First-principles data

lithium azide (LiN3) (No. 12) by HSE06 hybrid DFT => calculated bandgap 5.0 eV
WPt2Ni2 (No. 12) by optB88-vdW (remark: doubtful: it includes the strain energy of another functional's geometry) => ΔE_f -0.2 eV atom⁻¹
CaZn4Al2 (I4/mmm), neutral Zn vacancy, 28-atom cell, from the pure elements by HSE06 hybrid DFT (remark: doubtful: it includes the strain energy of another functional's geometry) => formation energy E_f 0.0 eV
CaNiCN (100) surface (No. 129), 5.1 Å thick film by TM (remark: doubtful) => near-Fermi-level density of states (DOS, window half-width ≈ 0.2 eV) 0.484 states/eV per atom
Zr2IrPtSi2 (No. 31), neutral Zr-on-Ir antisite defect (ZrIr), 24-site supercell, all Δμ = 0 relative to the elemental phases by rMS-RPBEl (remark: doubtful: it includes the strain energy of another functional's geometry) => formation energy E_f 2.3 eV
monoclinic zinc diarsenide, substitutional Tl impurity at the Zn site (TlZn) (site 2 of 2), x_Tl = 12.5% by HSE06 hybrid DFT => calculated largest energy gap near the Fermi level 0.628 eV, calculated highest occupied to lowest unoccupied eigenvalue gap 0.000 eV; vs lab value: undoped ZnAs2 (P21/c): band gap = 0.98 eV (300 K, exciton line in transmission plus binding energy)
W2P3 (No. 12), substitutional Se impurity at the P site (SeP) (site 1 of 3), 1 in every 18 substituted by SOGGA11 (remark: doubtful: it includes the strain energy of another functional's geometry) => substitutional energy 0.5 eV
CaAgZnSi2 (I-4m2), neutral Ag vacancy, 25-atom cell, from the pure elements by r²SCAN-L (remark: doubtful: it includes the strain energy of another functional's geometry) => formation energy E_f 0.6 eV
Cu2GeS3 (Imm2), Bi substituting for Ge, 1 in 5 by r2SCAN meta-GGA => cell length a 3.832 Å, length of lattice vector b 11.14 Å, lattice parameter c 5.299 Å, avg. dopant–NN distance (4 neighbors) 2.661 Å, per-atom volume change ΔV/V_0 3.024 %
CrB-type tantalum monoboride, substitutional Nb impurity at the Ta site (NbTa), x_Nb = 25% by HSE06 hybrid DFT => near-Fermi-level density of states (DOS, window half-width ≈ 0.4 eV) 0.186 states/eV per atom
ZrSe2I2, substitutional Hf impurity at the Zr site (HfZr) in a sheet, x_Hf = 16.7% by HSE06 hybrid DFT => conduction band minimum below the vacuum level 4.2 eV
InGaS3 (No. 9) by TPSS => onset of the high-absorption region (α ≥ 10/μm) 3.032 eV, 589 nm reflectivity 21.62 %, real refractive index (589 nm) 2.735, optical constant k at λ = 589 nm 0.083, real refractive index (193 nm) 2.183, optical constant k at λ = 193 nm 1.758